DFT results

Crystal  Space group  System  Theory  Remark  Result  experiment
EuFe4Al8  I4/mmm  -  PBE+U  -  energy of formation -0.33 eV/atom  -
CsCl-type LiMg  -  -  PBE  -  density 1.288 g/cm³; mean distance to the nearest neighbour 2.969 Å; lattice constant a 3.428 Å; mean distance from the Li site to its 8 nearest neighbours 2.969 Å  -
L10 NiAu  -  -  EAM (force field)  doubtful: it relaxed to a cell whose proportions differ from the given one's by over 8%  shear modulus (Hill average) 36.60 GPa; Young's modulus (Hill average) 101.1 GPa; elastic constant C11 199.8 GPa; elastic constant C12 109.4 GPa; elastic constant C13 133.9 GPa; elastic constant C33 143.2 GPa  NiAu (alloy, Fm-3m): Young's modulus 101 GPa (compression test)
SnCd<sub>2</sub>Se<sub>2</sub>Te  P3m1  -  PET-OMat-S (machine-learned potential)  -  volume 26.7 Å³/atom  -
InZnScO<sub>4</sub>  R3m  -  PBEsol  -  theoretical band gap 1.49 eV  -
SiC  Amm2  +3% (001) biaxial strain, out-of-plane dimension fixed  HSE06@PBE  -  theoretical smallest direct gap 1.142 eV  unstrained SiC (cubic, F-43m): smallest direct gap 6.0 eV (300 K)
Zn<sub>2</sub>CdS<sub>2</sub>Te  P3m1  biaxial ε<sub>∥</sub> = -0.5%, (11-20) plane  PBEsol  -  volume 23.7 Å³/atom  -
half-Heusler NiScSb  -  -  PBEsol  -  shear modulus (Hill average) 73.88 GPa; Young's modulus (Hill average) 182.8 GPa; elastic constant C11 219.9 GPa; elastic constant C12 64.05 GPa; elastic constant C44 71.29 GPa  -
MoNb<sub>2</sub>Ti<sub>2</sub>N<sub>5</sub>  Cm  -  PET-OMAD-S (machine-learned potential)  -  energy of formation -1.32 eV/atom  -
NaOH  Pbcm  biaxial ε<sub>∥</sub> = +1.5%, (010) plane  MACE-MPA-0+D3(BJ) (machine-learned potential)  doubtful: it relaxed to a cell whose proportions differ from the given one's by over 8%  energy relative to the unstrained cell 0.997 meV/atom; mean in-plane stress, positive in tension 1.107 GPa  -
GeSSe  P3m1  -  rSCAN  -  theoretical smallest direct gap 1.048 eV  -
double perovskite TiLa<sub>2</sub>MgO<sub>6</sub>  -  pressurized to 3 GPa  LAK  -  theoretical smallest direct gap 3.855 eV  -
SnInLiO<sub>4</sub>  Pmc2<sub>1</sub>  -  r²SCAN  -  volume 12.1 Å³/atom  -
RbGaO2  Fd-3m  +2% biaxial strain in the (001) plane  PBEsol  doubtful  strain normal to the (001) plane -3.365 %  -
GaB<sub>4</sub>P<sub>5</sub>  Cm  -  PBE+D3  -  theoretical band gap 0.52 eV  -
Zr<sub>3</sub>HfC<sub>2</sub>N<sub>2</sub>  Pmm2  -  PBEsol  -  volume 12.2 Å³/atom  -
vacancy-ordered double perovskite Rb2SnCl6  Fm-3m  -  PBEsol  -  density 3.272 g/cm³; mean distance to the nearest neighbour 2.691 Å; lattice constant a 10.06 Å; mean distance from the Sn site to its 6 nearest neighbours 2.443 Å  a = 10.02 Å (single crystal, 105 K, single-crystal X-ray diffraction)
Zr<sub>5</sub>Te<sub>2</sub>Se<sub>2</sub>  C2/m  +2% (100) biaxial strain, out-of-plane dimension fixed  MACE-MPA-0 (machine-learned potential)  -  energy relative to the unstrained cell 8.198 meV/atom; mean in-plane stress, positive in tension 2.607 GPa  -
Cu<sub>2</sub>AsCl  P3m1  +2% (0001) biaxial strain, out-of-plane dimension fixed  PBEsol  -  density of states within about 0.2 eV of the Fermi level 0.407 states/eV per atom; mean Fermi velocity 4.648 10⁵ m/s; energy relative to the unstrained cell 5.339 meV/atom; mean in-plane stress, positive in tension 2.686 GPa  -
CuSe  P42/mmc  -  LDA  -  density of states within about 0.2 eV of the Fermi level 0.355 states/eV per atom; mean Fermi velocity 7.327 10⁵ m/s  -
cubic TlI  Pm-3m  -  MS2  -  mean electron mass 0.29 m_e  -
Ga<sub>2</sub>Hg  I4/mcm  lattice fixed to that of AuGa<sub>2</sub>  PBEsol  -  theoretical band gap 0.00 eV  -
MoWO<sub>6</sub>  Cmm2  starting from Cmm2 polymorph 1  MACE-MPA-0 (machine-learned potential)  -  volume 14.6 Å³/atom  -
ZrTi3Se8  P-4m2  -1% biaxial strain in the (100) plane  rev-vdW-DF2  -  density of states within about 0.4 eV of the Fermi level 0.438 states/eV per atom  -